{"compound": "Ga4P3Sb", "space_group": "No. 156", "method": "WC", "volume [Å³/atom]": 23}
{"compound": "BaPtH2", "space_group": "R-3m", "method": "PBEsol", "remark": "doubtful: it relaxed to a cell whose proportions differ from the given one's by over 8%", "mean electron mass [m_e]": 0.43}
{"compound": "γ-Ge3N4", "space_group": "Fd-3m", "method": "r2SCAN+D3(BJ)", "lowest optical phonon at the zone centre (negative if imaginary) [cm⁻¹]": 156.8, "mean electronic relative permittivity": 6.246, "long-wavelength refractive index (mean over directions)": 2.499, "birefringence (extraordinary less ordinary index)": 0.000, "measured": "refractive index = 2.4 (Brillouin scattering combined with laser ultrasonics)"}
{"compound": "indium monobismuthide", "space_group": "No. 129", "method": "r2SCAN+rVV10", "remark": "doubtful", "mean Fermi velocity [10⁵ m/s]": 7.113}